DFT results

At the PET-OMat-S (machine-learned potential) level, orthorhombic ordered ZrIn₀.₅Al₀.₂₅Ga₀.₂₅ in Cmmm shows a volume of 20.7 A^3/atom.

At the PBEsol level, monoclinic FrCsAu₆Se₄ (francium cesium gold selenide) in C2/m (under biaxial strain of +2.4% in the (010) plane) shows a volume of 30.8 A^3/atom.

According to PBEsol, AgCrF5 in Immm (spins ferromagnetic) has a volume of 14.5 A^3/atom.

According to PET-MAD-S 1.6 (machine-learned potential), orthorhombic PtLa₄SeS₂ in Imma (Imma ordered phase, 62% dissimilar pairs) has a volume of 26.9 A^3/atom.

At the LAK level, orthorhombic ordered NaIn₀.₅Ga₀.₅S₂ in Amm2 shows a volume of 25.0 A^3/atom.

According to rev-vdW-DF2, monoclinic ZrHfSeO₅ in Pm has a volume of 13.4 A^3/atom.

In experiments on unstrained C12H4I4O2S4 (P-1), the volume is 17.76 Å³/atom (300 K, diffraction). At the r²SCAN+rVV10+SOC level, triclinic C₁₂H₄I₄O₂S₄ in P1̄ (under biaxial strain of +0.5% in the (100) plane) shows a volume of 16.7 A^3/atom.

At the PBEsol level, tetragonal Ba₈LaYC₁₀ (barium lanthanum yttrium carbide) in P4 shows a volume of 22.4 A^3/atom.

At the mBEEF level, La2PdCuO6 in R-3 (+3% biaxial strain in the (0001) plane) shows a volume of 12.6 A^3/atom.

According to PET-MAD-S 1.6 (machine-learned potential), AuGe4 in Ccce (-1.2% biaxial strain in the (010) plane) has a volume of 18.9 A^3/atom.

At the PBEsol level, trigonal MgCd₂Zn₃S₆ (magnesium cadmium zinc sulfide) in P3m1 (under biaxial strain of +1% in the (112̄0) plane) shows a volume of 21.8 A^3/atom.

At the r2SCAN level, orthorhombic Pb₃SSeTe in Imm2 shows a volume of 30.3 A^3/atom.

At the PBEsol level, CaPdBN in P4/nmm shows a volume of 13.2 A^3/atom.

At the HSE06 level, NaLiZnS2 in P3m1 (+1.5% biaxial strain in the (0001) plane) shows a volume of 18.8 A^3/atom.

According to r2SCAN, tetragonal Ta-W-Cr compound TaW₄Cr₄ in I4/mmm (under biaxial strain of -1% in the (001) plane) has a volume of 14.0 A^3/atom.

According to MACE-MPA-0 (machine-learned potential), NaBa4Ta3O12 in Im-3m has a volume of 14.7 A^3/atom.

At the r2SCAN level, orthorhombic ordered SrHf₀.₅Zr₀.₅F₆ in C222 shows a volume of 13.6 A^3/atom.

At the rVV10 level, triclinic SbPbF₇ in P1̄ shows a volume of 14.2 A^3/atom.

At the PET-MAD-S 1.6 (machine-learned potential) level, tetragonal Au-Ag compound AuAg₈ in I4/mmm shows a volume of 17.5 A^3/atom.

According to Stillinger-Weber (force field), rhombohedral ordered Hg₀.₄Zn₀.₆S in R3m (uniaxial strain ε = -1% along [11̄00]) has a volume of 21.7 A^3/atom.

At the PBEsol+D3 level, monoclinic Ga₂AlP₃ (gallium aluminum phosphide) in Cm (at 2 GPa) shows a volume of 19.9 A^3/atom.

According to HSE06, GaIn3N4 in Imm2 has a volume of 13.9 A^3/atom.

Measurements on unstrained Ti6O (P-31c) find a volume of 15.49 Å³/atom (diffraction). According to GFN1-xTB (tight binding), trigonal Ti₆O (titanium oxide) in P3̄1c (under biaxial strain of +2% in the (0001) plane) has a volume of 16.2 A^3/atom.

According to SevenNet-l3i5 (machine-learned potential), rhombohedral NiCo₄Ge₂ (nickel cobalt germanide) in R3̄m (under biaxial strain of -0.75% in the (0001) plane) has a volume of 12.3 A^3/atom.